First-principles data

- alpha-V2Zn3O8, +0.8% (100) biaxial strain: r2SCAN hole mass (harmonic mean over directions) 1.529 m_e, energy relative to the unstrained cell 0.804 meV/atom, mean in-plane stress, positive in tension 1.829 GPa
- Sn2ZrS5Se (P3m1): rev-vdW-DF2 computed band gap 0.55 eV
- PtO8ICl (#146): HSE06 computed smallest direct gap 1.154 eV
- NaCl-type CdSe, relaxed from Pnma: PBE+D3(BJ) density 7.036 g/cm³, mean distance to the nearest neighbour 2.827 Å, lattice constant a 5.653 Å, shortest distance from Cd to another atom 2.827 Å; vs experimental value: CdSe (cadmoselite, P63mc): density 5.6738 g/cm³ (X-ray density)
- Ge2Si3C3Sn2 (R3m), +2% biaxial strain in the (0001) plane: LDA (remark: doubtful: the k-mesh, or the interpolation on it, may be too coarse) density of states within about 0.2 eV of the Fermi level 0.074 states/eV per atom
- Ni4PdPtFe2 (#47), +2% (001) biaxial strain: PBEsol density of states within about 0.2 eV of the Fermi level 0.822 states/eV per atom, spin polarisation near the Fermi level -62.23 %, largest spin moment on one atom 3.005 μB, energy relative to the unstrained cell 7.727 meV/atom, mean in-plane stress, positive in tension 5.002 GPa
- beta-Ge3N4 (P63/m), +2% biaxial strain in the (0001) plane, other dimensions held: r2SCAN+D3(BJ) (remark: doubtful) hole mass (harmonic mean over directions) 3.640 m_e
- ordered W0.5Mo0.5SSe (#156), -1% (0001) biaxial strain: r2SCAN+rVV10 (remark: without LO-TO splitting) top optical phonon 448 cm-1
- L10 ZnNi, -0.8% (001) biaxial strain: PET-OMAD-S (machine-learned potential) lowest optical phonon at the zone centre (negative if imaginary) 217.8 cm⁻¹
- NbFeBa2O6 (#123): CHGNet 0.3.0 (machine-learned potential) (remark: not the ground state) bulk modulus 130 GPa
- RhNiAl2 (P4/mmm), +2.4% uniaxial strain along [001], other dimensions held: PBE mean distance to the nearest neighbour 2.560 Å, shortest distance from Rh to its first shell of neighbours 2.610 Å, longest distance from Rh to its first shell of neighbours 2.610 Å
- ordered In0.5Ga0.5Se, 2D sheet, biaxial strain ε∥ = +4%: PBEsol lowest optical phonon at the zone centre (negative if imaginary) 44.04 cm⁻¹
- KCa4AsO3 (P-6m2), -3% biaxial strain in the (10-10) plane: mBJ mean electron mass 0.75 m_e
- SiGe (P63/mmc): revPBE volume 18.7 Å³/atom
- SnZnPAs (#25): PBEsol volume 24.1 Å³/atom
- Cu2ThGe2 (#129): PET-MAD-S 1.6 (machine-learned potential) shear modulus (Hill average) 37.31 GPa, Young's modulus (Hill average) 100.8 GPa, elastic constant C11 165.3 GPa, elastic constant C12 80.51 GPa, elastic constant C13 87.50 GPa, elastic constant C33 170.5 GPa
- MnTiCd2O6 (#123): revPBE (remark: doubtful) density of states within about 0.2 eV of the Fermi level 0.071 states/eV per atom, spin polarisation near the Fermi level 49.76 %
- TiHf2N3 (#12): PBEsol lattice constant a 13.61 Å, lattice constant b 3.128 Å, lattice constant c 6.227 Å, density 11.51 g/cm³, mean distance to the nearest neighbour 2.167 Å, β of the conventional cell 103.4 °
- Ir3LaGeSi (#191), -3% (0001) biaxial strain: PBE (remark: doubtful) density of states within about 0.4 eV of the Fermi level 0.319 states/eV per atom
- FeLiGe2O6 (#15): PBE+U energy of formation -2.07 eV/atom
- Co2GePd2Si5 (P4mm), on the lattice of Co2AgPd2Si5: PBEsol density of states within about 0.2 eV of the Fermi level 0.612 states/eV per atom
- ZnCuTi2Si4 (#115), +2.4% (110) biaxial strain: PET-OMAD-S (machine-learned potential) energy relative to the unstrained cell 12.36 meV/atom, mean in-plane stress, positive in tension 5.780 GPa
- trigonal Te (P3121): PBE volume 34.6 Å³/atom; vs experimental value: volume 33.99 Å³/atom (diffraction)
- IrRuSr4O8 (#12), biaxially strained by -3% in the (010) plane, cell otherwise fixed: PBEsol density of states within about 0.4 eV of the Fermi level 0.420 states/eV per atom, spin polarisation near the Fermi level -0.60 %, mean in-plane stress, positive in tension -11.78 GPa